{"formula": "GeO₇SiY₂", "sg": "Cm", "xc": "HSE06@PBE", "computed minimum vertical band gap [eV]": 6.341}
{"formula": "fluorite O₂Ti", "xc": "PBE", "computed band gap Eg [eV]": 1.2, "observed": "O2Ti (anatase, I41/amd): band gap = 3.2 eV"}
{"formula": "Hg5S4Te", "sg": "I-4m2", "xc": "PBEsol", "volume [A^3/atom]": 27}
{"formula": "halite (ClNa)", "case": "+3% [111] uniaxial strain, lateral dimensions fixed", "xc": "PBEsol+D3", "computed minimum vertical band gap [eV]": 4.839, "observed": "unstrained ClNa (Fm-3m): band gap = 9.0 eV"}
{"formula": "pre-perovskite O₃PbTi", "sg": "I4/m", "case": "-1% [001] uniaxial strain", "xc": "PBE", "a [Å]": 12.76, "unit cell dimension c [Å]": 3.756, "theoretical density [g/cc]": 6.587, "average nearest-neighbor distance [Å]": 1.926, "distance from titanium to the closest atom in its first coordination shell [Å]": 1.777, "maximum distance from Ti to its first-shell neighbors [Å]": 1.949, "observed": "unstrained O3PbTi (P4mm): density = 7.9 g/cm³ (single crystal); unstrained O3PbTi (I4/m): a = 12.385, c = 3.82 Å (293 K, diffraction)"}
{"formula": "Ag2PdSn", "sg": "Pm", "case": "+1.6% uniaxial strain along [100], other dimensions held", "xc": "PBE", "average nearest-neighbor distance [Å]": 2.843, "distance from silver to the closest atom in its first coordination shell [Å]": 2.874, "maximum distance from Ag to its first-shell neighbors [Å]": 3.244}
{"formula": "O₆Pb₂SnTi", "sg": "Fm3̄m", "xc": "PBE", "relative total energy (Pmm2 phase taken as zero) [meV/atom]": 21.61}
{"formula": "BaCo₂P₂", "sg": "I4/mmm", "xc": "PET-OMat-S (machine-learned potential)", "volume [A^3/atom]": 18}
{"formula": "Mo₃S₈W", "sg": "Pmm2", "xc": "rev-vdW-DF2", "remark": "doubtful", "CBM effective mass [m_e]": 0.71}
{"formula": "CdZn4S5", "sg": "R3m", "xc": "Stillinger-Weber (force field)", "frequency of the lowest Γ-point optical mode (negative values denote imaginary frequencies) [1/cm]": 46.93}
{"formula": "Co₂GeO₄", "sg": "Fd3̄m", "xc": "PBEsol", "DOS near EF (about ±0.4 eV) [states/eV per atom]": 0.635, "spin polarization near the Fermi level [%]": -96.47, "maximum site-projected spin moment [μ_B]": 2.568, "observed": "ordered moment = 3.2 μB (cubic, for Co, 4.2 K)"}
{"formula": "MgO₆ReSr₂", "sg": "Fm3̄m", "xc": "PBEsol", "DOS near EF (about ±0.2 eV) [states/eV per atom]": 0.376, "spin polarization near the Fermi level [%]": 69.00, "maximum site-projected spin moment [μ_B]": 0.707}
{"formula": "SSeTe₅Zn₇", "sg": "Cm", "xc": "r²SCAN", "directionally averaged hole effective mass (harmonic mean) [m_e]": 0.253}
{"formula": "GaN₃Sc₂", "sg": "P3̄m1", "case": "+2.4% (0001) biaxial strain", "xc": "PBEsol", "CBM effective mass [m_e]": 0.40}
{"formula": "Co₂FeNi", "sg": "P4/mmm", "xc": "PBEsol", "magnetic moment per atom [μ_B/atom]": 1.6}
{"formula": "HfO₈Ti₂Zr", "sg": "C222", "case": "-0.8% [001] uniaxial strain", "xc": "PBEsol", "a [Å]": 5.513, "b-axis length [Å]": 10.11, "unit cell dimension c [Å]": 5.448, "theoretical density [g/cc]": 5.396, "average nearest-neighbor distance [Å]": 1.978, "distance from zirconium to the closest atom in its first coordination shell [Å]": 2.025}
{"formula": "CoCuNi", "sg": "C2", "case": "-3% (010) biaxial strain", "xc": "MACE-MPA-0 (machine-learned potential)", "volume [A^3/atom]": 11}
{"formula": "Al₂RhRu", "sg": "P4/mmm", "xc": "PBEsol", "a [Å]": 4.197, "unit cell dimension c [Å]": 2.978, "theoretical density [g/cc]": 8.164, "average nearest-neighbor distance [Å]": 2.573}
{"formula": "AgW₂", "sg": "Fmmm", "xc": "SCAN", "DOS near EF (about ±0.2 eV) [states/eV per atom]": 0.674, "mean carrier speed at the Fermi energy [10⁵ m/s]": 5.353}
{"formula": "Al₃BP₃Sb", "sg": "P3m1", "case": "cell parameters taken from Ga₃BP₃Sb", "xc": "PBEsol", "computed band gap Eg [eV]": 0.0}
{"formula": "NdOCl", "sg": "Cmme", "xc": "PBEsol", "theoretical density [g/cc]": 6.155, "average nearest-neighbor distance [Å]": 2.562, "a [Å]": 5.576, "b-axis length [Å]": 5.605, "unit cell dimension c [Å]": 6.757, "⟨d⟩ from the Cl site to its 18 NNs [Å]": 3.381}
{"formula": "Pt₂SSe₃", "case": "atomically thin sheet", "xc": "r²SCAN", "remark": "doubtful", "ionization potential [eV]": 5.9}
{"formula": "LuZrNO2", "sg": "Pmma", "xc": "r²SCAN", "CBM effective mass [m_e]": 0.40}
{"formula": "S₆SnTaZr", "sg": "P3m1", "case": "at 4 GPa", "xc": "LDA", "DOS near EF (about ±0.2 eV) [states/eV per atom]": 0.263}